Simulation summary

| Compound | Space group | Case | Method | Remark | Volume [Å³ per atom] | lab value |
|---|---|---|---|---|---|---|
| AuInPd2 | #123 | - | MS2 | - | 16.4 | - |
| SrCuLaSe3 | #11 | - | DFT-PBEsol | - | 26.5 | - |
| MoRu2Ag | #123 | - | DFT-r2SCAN | - | 15.1 | - |
| AsAt3 | #148 | - | HSE06+D3 | - | 42.8 | - |
| Ir2CuPtAl4 | #21 | - | r2SCAN-L | - | 13.9 | - |
| GaAlInB2N5 | #8 | -1.6% biaxial strain in the (001) plane | DFT-PBEsol | - | 9.2 | - |
| BeZnGeSiAs4 | #82 | - | DFT-HSE06 | - | 20.7 | - |
| Ta3IrNi2 | #123 | - | DFT-r2SCAN | - | 14.7 | - |
| MgPb3Sn2Se6 | C2/m | at 4 GPa | DFT-r2SCAN | - | 25.6 | - |
| CaAuSb | #38 | - | DFT-r2SCAN | - | 26.2 | CaAuSb (P63/mmc): volume = 23.85 Å³/atom (diffraction) |
| NbNiCo4 | F-43m | - | MACE-MPA-0 (machine-learned potential) | - | 12.1 | - |
| VRu2Mg | #225 | at 10 GPa | MS2 | - | 13.2 | - |
| CdSb-type ZnAs | - | - | DFT-r2SCAN | - | 19.4 | volume = 19.46 Å³/atom (100 K, diffraction) |
| FrTl2NbS4 | I-42m | - | DFT-PBEsol | - | 30.8 | - |
| Li2ZnGeSe4 | #121 | - | DFT-HSE06 | - | 23.2 | Li2ZnGeSe4 (Pc): volume = 23.15 Å³/atom (296 K, diffraction) |
| InAlAsSb | #25 | -1.2% uniaxial strain along [010] | HISS+SOC | - | 28.0 | - |
| TaNbCu3Al3 | P4mm | +3% biaxial strain in the (001) plane | DFT-HSE06 | - | 15.2 | - |
| Co4AgRuAl4 | #10 | - | HSEsol | doubtful | 13.3 | - |
| MgCuInS3 | #8 | - | HISS | - | 21.7 | - |
| Ti3HfC2N2 | #65 | - | r2SCAN-L | - | 10.4 | - |
| PtPd2Ga | #123 | - | DFT-r2SCAN | - | 14.7 | - |
| TiVPd2Si4 | #123 | - | DFT-HSE06 | - | 13.5 | - |
| LaZr2CoIr | #63 | - | MACE-MPA-0 (machine-learned potential) | - | 21.7 | - |
| ordered In0.5Ga0.5P | #156 | at 0.5 GPa | DFT-r2SCAN | - | 22.8 | - |